DFT (PBEsol) run on Ti3Ga5 (space group Pmmm) finished: volume = 15.2 Å³/atom
optB88-vdW run on RbI2 (space group I4/mmm) finished: volume = 48.1 Å³/atom
r2SCAN+rVV10 run on AlB2N3 (space group Cm), at 4 GPa finished: volume = 8.4 Å³/atom
r2SCAN-L run on TaNbN (space group P4/nmm) finished: volume = 13.2 Å³/atom
DFT (PBEsol) run on GeSi8C (space group R3m), under biaxial strain of +0.5% in the (10-10) plane finished: volume = 18.4 Å³/atom
PET-OMAD-S (machine-learned potential) run on Cs2KInBrCl3 (space group Pm) finished: volume = 36.6 Å³/atom
PET-MAD-S 1.6 (machine-learned potential) run on MgCu2SiSeTe3 (space group Cm), under biaxial strain of +0.75% in the (001) plane finished: volume = 26.4 Å³/atom
PET-MAD-S 1.6 (machine-learned potential) run on Mg3BeS4 (space group R-3m) finished: volume = 16.3 Å³/atom
r2SCAN meta-GGA run on HfTiZn2 (space group P4/mmm) finished: volume = 16.5 Å³/atom
HISS run on CaPdNiP2 (space group F222) finished: volume = 15.2 Å³/atom
HSE12s run on AgRuAu2 (space group I-4m2) finished: volume = 17.2 Å³/atom
WC run on Rb2CuAuC4 (space group Pmmm) finished: volume = 25.2 Å³/atom
WC run on K4H3F (space group I4/mmm), P = 1.5 GPa finished: volume = 19.3 Å³/atom
r2SCAN meta-GGA run on Mg2GaBiO6 (space group R3), under biaxial strain of -1.5% in the (10-10) plane finished: volume = 10.7 Å³/atom
BEEF-vdW run on Cs2Bi2O5 (space group P1), [100] axis strained uniaxially by -1.5% finished: volume = 25.2 Å³/atom
HSE12s run on AlB2-type scandium diboride, under biaxial strain of -1.6% in the (0001) plane finished: volume = 9.7 Å³/atom; vs expt.: unstrained ScB2 (P6/mmm): volume 10.08 Å³/atom (diffraction)
DFT (PBEsol) run on lithium hexafluorostannate (space group P-31m) finished: volume = 10.8 Å³/atom
PET-OMAD-S (machine-learned potential) run on InBiO4 (space group P2/c), +3% biaxial strain in the (001) plane finished: volume = 13.5 Å³/atom
AM05 run on Hg5S2Se2Te (space group R3m) finished: volume = 28.9 Å³/atom
mBEEF run on B2NP (space group P-4m2), under biaxial strain of -3% in the (110) plane finished: volume = 8.1 Å³/atom
rVV10 run on α-krypton difluoride, P = 6 GPa finished: volume = 15.0 Å³/atom
PET-MAD-S 1.6 (machine-learned potential) run on Mg7HgO8 (space group Pmmm) finished: volume = 10.1 Å³/atom
EAM (force field) run on Ti2CuAg3 (space group P-6m2) finished: volume = 17.0 Å³/atom
SevenNet-l3i5 (machine-learned potential) run on CdGaBiTe2Se2 (space group C2) finished: volume = 29.6 Å³/atom